Benchmark for BaPr2MnS5 (I4/mcm)

Lattice constant a. Calculations give 7.96 Å with GGA-PBE. Measurements give 7.887 Å (diffraction).

Volume. Calculations give 24.09 Å³/atom with GGA-PBE and 24.31 Å³/atom with r²SCAN. Experiment gives 23.84 Å³/atom (diffraction).

Lattice constant c. Calculations give 13.69 Å with GGA-PBE. Measurements give 13.8 Å (diffraction).